Computed values

Crystal  Symmetry  System  Functional  Remark  Result  lab value
Ca₅Ag  #12  neutral Agᵢ center, 36-atom cell, Ag-rich  LDA  doubtful: it includes the strain energy of another functional's geometry  defect formation energy -0.63 eV  -
Fe2Co  P-6m2  Pd substituting for Co, 1 in 18  PBEsol  doubtful  density of states within about 0.4 eV of the Fermi level 1.463 states/eV per atom; spin polarisation near the Fermi level 5.64 %; net spin moment of the cell 7.67 μB; largest spin moment on one atom 1.604 μB  -
In₃GaSe₄  #8  -  PET-OMAD-S+D3(BJ) (machine-learned potential)  -  energy of formation -0.44 eV/atom  -
Pb₂CdSn₂S₅  #166  (11-20) surface plane, 4.1 Å film  PBEsol  -  ionization energy 4.85 eV  -
GdPdIn  P-62m  (10-10) surface, 6.6 Å film  PBEsol+SOC  -  computed band gap 0.00 eV  -
GaAl₃P₂Sb₂  #8  (010) surface plane, 10.3 Å film  HSE06  -  mean distance to the nearest neighbour 2.422 Å; distance between the film's outermost nuclei 8.992 Å; shortest distance between two atoms 2.307 Å  -
Ca₂Mg₂Cu  -  (11-20) slab, about 8 Å thick (on the ordered crystal's own axes)  AM05  -  density of states within about 0.2 eV of the Fermi level 0.756 states/eV per atom  -
Al₇P₂As₅  #44  neutral V(As) center (site 3 of 3), 28-atom cell  PBEsol  doubtful  net spin moment of the cell 0.500 μB; largest spin moment on one atom 0.050 μB  -
Sn₄P₅N₃  #146  -  PBEsol  -  computed band gap 0.00 eV  -
BaRh₂B₂  #139  (101) surface plane, 3.7 Å film  HSE06  -  work function 3.97 eV  -
Fe₅Co₃PtNi  #99  (110) surface plane, 5.8 Å film  PBEsol  -  density of states within about 0.2 eV of the Fermi level 0.804 states/eV per atom; spin polarisation near the Fermi level -57.79 %; largest spin moment on one atom 3.094 μB  -
Pt₂AgSn₄  #166  Al(Sn) center (4-fold site), 1 in 16  r²SCAN+SOC  doubtful: it includes the strain energy of another functional's geometry  substitution energy -0.77 eV  -
MgSc5Ni4  P4/mmm  -  PBEsol  -  density of states within about 0.2 eV of the Fermi level 0.745 states/eV per atom; shear modulus (Hill average) 42.46 GPa; Young's modulus (Hill average) 109.6 GPa; elastic constant C11 163.0 GPa; elastic constant C12 52.84 GPa; elastic constant C13 66.07 GPa  -
Ti₃W₄  #42  (100) surface plane, 7.9 Å film  PBEsol  -  work function 3.90 eV  -
ThAsS  P4/nmm  (100) surface, 9.9 Å film  HSE06  -  work function 4.07 eV  -
CaYRh4Sn2  P-6m2  (11-20) surface, 4.4 Å film  HSE06  -  computed band gap 0.00 eV  -
CaRuCoSi₂  #119  (100) surface plane, 6.0 Å film  PET-OMat-S (machine-learned potential)  -  surface energy 1.82 J/m2  -
Ba₄Sr₄Cu₃AgSb₄  #215  -  r2SCAN  -  density 5.302 g/cm³; mean distance to the nearest neighbour 3.491 Å; lattice constant a 8.081 Å; mean distance from Ag to its 8 nearest neighbours 3.512 Å; mean distance from Cu to its 8 nearest neighbours 3.495 Å  -
Cu11Sb3  Pm  neutral Sb vacancy (site 2 of 3), 28-atom cell  r²SCAN-L  -  density of states within about 0.4 eV of the Fermi level 0.308 states/eV per atom  -
TbIr₂Ge₂  #129  (100) surface plane, 6.3 Å film  PBEsol  -  work function 4.20 eV  -
Sc4N2Se3  C2/m  (010) surface, 7.3 Å film  HSE06  -  electron affinity 2.95 eV  -
SrAg₂Al₃  #191  Au(Ag) center, 1 in 12  PBEsol  -  density of states within about 0.4 eV of the Fermi level 0.283 states/eV per atom  -
Nb2WMoC4  P3m1  -  PBEsol  -  bulk modulus 334 GPa  -
Ba₃MoO₆  #12  Pb(Ba) center (6-fold site), 1 in 12  r²SCAN+rVV10  -  computed widest gap near the Fermi level 1.601 eV; computed gap between filled and empty levels 1.601 eV  -
CsSrSbBr6  P312  -  HSE06  -  computed smallest direct gap 3.941 eV  -
Pd₄Au₄Bi  #139  (110) surface plane, 12.3 Å film  r²SCAN+SOC  -  surface energy 1.26 J/m2  -
CoAu₂CuSn₄  #156  -  MS1  -  computed band gap 0.00 eV  -
Ca8RhAg2  C2/m  (110) surface, 10.0 Å film  HSE06  -  work function 2.70 eV  -
UGeTe  #139  -  PBEsol  -  density of states within about 0.4 eV of the Fermi level 2.103 states/eV per atom; spin polarisation near the Fermi level 73.85 %; largest spin moment on one atom 1.664 μB  ordered moment 1.5 μB (for U, 4 K, neutron powder diffraction)
ZrSn₃S₆Te₂  #8  Br(S) center (site 2 of 4), 1 in 12  PBEsol  -  density of states within about 0.4 eV of the Fermi level 0.235 states/eV per atom  -
Ba₂SrZr₂PbO₉  #164  -  HSE06  -  volume 14.8 Å³/atom  -
cubic ZnO₂  -  Mg(Zn) center, 1 in 16  r²SCAN+rVV10  -  computed widest gap near the Fermi level 2.908 eV; computed gap between filled and empty levels 2.908 eV  ZnO2 (Pa-3): band gap 4.6 eV (nanostructure, optical absorption)